First-principles data

HSE predicts that MgNa4TeO6 (C2) has a calculated lowest direct bandgap of 4.80 eV, a calculated Eg (with SOC) of 4.60 eV and a calculated smallest direct gap including spin–orbit coupling (SOC) of 4.79 eV.
HSE predicts that Cm3Os2O10 (P-1) has a calculated lowest direct bandgap of 0.92 eV.
HSE gives C6H5BrN2O (P21/c) a calculated lowest direct bandgap of 4.33 eV and a calculated Eg (with SOC) of 4.32 eV.
HSE predicts that OsRb2Cl5F (I4mm) has a calculated lowest direct bandgap of 1.88 eV.
HSE gives CoCu6O8 (Fm-3m) a calculated lowest direct bandgap of 0.46 eV.
HSE predicts that BaMn2Sb2 (I4/mmm) has a calculated lowest direct bandgap of 1.08 eV and a calculated Eg (with SOC) of 0.72 eV. When it is measured, the band gap is 0.41 eV (tetragonal ThCr2Si2-type, four-probe electrical resistivity).
r2SCAN+rVV10 predicts that C14H10N2O (P21) has a calculated lowest direct bandgap of 2.32 eV.
HSE predicts that Sc2CuAgO4 (P-6m2) has a calculated lowest direct bandgap of 3.57 eV and a calculated Eg (with SOC) of 3.06 eV.
HSE predicts that RbHSO4 (rubidium hydrogen sulphate) (P21/c) has a calculated lowest direct bandgap of 7.42 eV and a calculated Eg (with SOC) of 7.42 eV.
HSE gives CaO2 (I4/mmm) a calculated lowest direct bandgap of 5.05 eV and a calculated Eg (with SOC) of 5.03 eV.
HSE predicts that NpY3Na3Te8 (R-3m) has a calculated lowest direct bandgap of 1.56 eV.
HSE gives C16H12N2O5Pb (C2/c) a calculated lowest direct bandgap of 3.28 eV, a calculated Eg (with SOC) of 3.17 eV and a calculated smallest direct gap including spin–orbit coupling (SOC) of 3.25 eV.
HSE predicts that MnMoO4 (manganese(II) molybdate) (I-4) has a calculated lowest direct bandgap of 4.42 eV.
r2SCAN+rVV10 gives Ca5In2As6 (Pbam) a calculated lowest direct bandgap of 0.59 eV.
HSE predicts that cubic Ni3B7O13I boracite has a calculated lowest direct bandgap of 4.01 eV and a calculated Eg (with SOC) of 3.83 eV.
HSE predicts that TbCsS2 (R-3m) (remark: 4f levels left out) has a calculated lowest direct bandgap of 3.59 eV.